DFT results

TiRu6Al5 (Cmmm) by HISS → calculated band gap 0.00 eV
(010) orthorhombic Hf₂NbO₈Ta surface (Cmm2), 10.2-Å-thick slab by hybrid DFT (HSE06) → calculated band gap 0.00 eV
(101) tetragonal Al₃Co₂Cu surface (P4/mmm), 8.1-Å-thick slab by hybrid DFT (HSE06) → calculated band gap 0.00 eV
triclinic Co₃Cu₂Ni₂Ru (P-1) by DFT (LDA) → calculated band gap 0.00 eV
Zr4Ru (I4/m), (101) surface, 12.1 Å film by HSEsol → calculated band gap 0.00 eV
Y2ScGe2 (P4/mbm) by DFT (LDA) → calculated band gap 0.00 eV
(10-10) hexagonal Al₆FeGe₂ surface (P-62m), 5.8-Å-thick slab by hybrid DFT (HSE06) → calculated band gap 0.00 eV
(101) tetragonal Ga₆Y surface (P4/nbm), 4.6-Å-thick slab by hybrid DFT (HSE06) → calculated band gap 0.00 eV
PtPd4Ni4 (I4/mmm), (110) surface, 11.3 Å film by hybrid DFT (HSE06) → calculated band gap 0.00 eV
TiRe2S3Se3 (Cm) by r2SCAN+D3(BJ) → calculated band gap 0.22 eV
(001) monoclinic HfO₄V surface (P2₁/c), 14.6-Å-thick slab by DFT (r2SCAN) (remark: doubtful: the gap is so narrow that the bands may be crossed or inverted) → calculated band gap 0.10 eV
Ga5P2As2Sb (C2) by DFT (PBEsol) → calculated band gap 0.78 eV
(110) tetragonal O₄VW surface (I4₁md), 9.4-Å-thick slab by DFT (PBEsol) → calculated band gap 0.00 eV
Mg2CdZn2Te5 (I-4m2), (100) surface, 8.9 Å film by hybrid DFT (HSE06) → calculated band gap 2.65 eV
tetragonal Pt₂ScY (P4/mmm) by vdW-DF2 → calculated band gap 0.00 eV
Al5P3AsSb (R3m) by DFT (LDA) (remark: doubtful: the gap is so narrow that the bands may be crossed or inverted) → calculated band gap 0.09 eV
rhombohedral NdS₂Tl (R-3m) by HISS → calculated band gap 2.49 eV
Au7In6Sb2 (P-3m1) by hybrid DFT (HSE06) → calculated band gap 0.00 eV
(11-20) trigonal AlMo₂N₄W surface (P3m1), 4.4-Å-thick slab by DFT (r2SCAN) (remark: doubtful: a missing or small moment may come from starting with too little spin, or none) → calculated band gap 0.00 eV
trigonal Ga₂GeO₆Si (P31m) by hybrid DFT (HSE06) → calculated band gap 4.64 eV
(101) tetragonal Mn₄Nb₅W surface (P4/mmm), 12.0-Å-thick slab by vdW-DF2 → calculated band gap 0.00 eV
monoclinic AgKPRb (P2₁/m) by hybrid DFT (HSE06) → calculated band gap 1.85 eV
antifluorite K₂O by hybrid DFT (HSE06) → calculated band gap 3.09 eV
(101) tetragonal AgAlSe₂ surface (P4₂/m), 4.3-Å-thick slab by hybrid DFT (HSE06) → calculated band gap 3.12 eV [lab value: bulk AgAlSe2 (I-42d): band gap 2.55 eV]
rhombohedral Ba₂CuPPd₆ (R-3m) by DFT (PBEsol) → calculated band gap 0.00 eV
(110) tetragonal Hf₄MoPd surface (P4/mmm), 11.7-Å-thick slab by DFT (r2SCAN) → calculated band gap 0.00 eV
Na4CdAs2 (R-3m) by DFT (LDA) → calculated band gap 0.30 eV
Ti2Pd2GaBi (I-42d), (110) surface, 6.5 Å film by r2SCAN+D3(BJ) → calculated band gap 0.00 eV
(111) cubic Cl₆PtTl₂ surface (Fm-3m), 11.2-Å-thick slab by hybrid DFT (HSE06) → calculated band gap 3.14 eV
tetragonal ClCrCs₂I₅In (I4mm) by hybrid DFT (HSE06) (remark: not the ground state) → calculated band gap 1.18 eV
NbPdSi (P-62m) by mBEEF → calculated band gap 0.00 eV
hexagonal Ga₂Pt₃Sr (P6/mmm) by hybrid DFT (HSE06) → calculated band gap 0.00 eV